First-principles data

ScSI [Pmmn, no. 59]
functional: r2SCAN+D4
volume: 30.0 Å³ per atom

barium manganese trioxide [P63mc, no. 186]
functional: revPBE
volume: 14.4 Å³ per atom
experiment: BaMnO3 (P63/mmc): volume 13.54 Å³/atom (diffraction)

xenotime erbium(III) phosphate
functional: r2SCAN0
lattice constant a: 6.804 Å
lattice constant c: 5.945 Å
experiment: a = 6.863, c = 6.007 Å (zircon)

antifluorite Li2Te [Fm-3m]
functional: BLYP
volume: 24.1 Å³ per atom
experiment: volume 22.93 Å³/atom (diffraction)

PrNi5 [P6/mmm, no. 191]
functional: vdW-DF-cx
volume: 13.7 Å³ per atom
experiment: volume 14.17 Å³/atom (diffraction)

Nd3Ni13B2 [P6/mmm]
functional: GGA-PBEsol
volume: 12.8 Å³ per atom
experiment: volume 13.14 Å³/atom (diffraction)

A15 trichromium silicide
functional: optB88-vdW
bulk modulus: 246 GPa

chalcopyrite cadmium tin diarsenide [I-42d, no. 122]
functional: PBE+D3
bulk modulus: 53 GPa